Calculated properties

* CaSc2Rh3 (P4/mmm), fixed CaSc2Pt3 cell: r2SCAN D(E) averaged from about 0.2 eV below to about 0.2 eV above EF 0.378 states/eV per atom
* VInF3 (Pm-3m), -2% biaxial strain in the (111) plane: PBE0 total magnetic moment per atom 0.00 Bohr magnetons per atom
* LaPtAs (Cmcm): vdW-DF-cx volume per atom 22.2 Å³/atom
* MgBe2As2 (P-3m1): r2SCAN incompressibility 83 GPa
* BaGeF6 (R-3): HSE06 elastic stiffness constant C33 21.14 GPa, elastic stiffness constant C44 13.03 GPa, Voigt-Reuss-Hill Poisson ratio ν_VRH -0.225, speed of sound (longitudinal, polycrystalline) 1.847 km/s, vt (polycrystal) 1.421 km/s, Debye temperature from elastic constants 171.0 K
* RhInO4 (P21/c): HISS incompressibility 212 GPa
* B2 NiAl (Pm-3m), +2% uniaxial strain parallel to [110]: EAM (force field) volume per atom 11.5 Å³/atom [measured: unstrained NiAl (Pm-3m): volume 11.96 Å³/atom (diffraction)]
* RbAg2RhF6 (R-3): sX-LDA calculated direct band gap 4.316 eV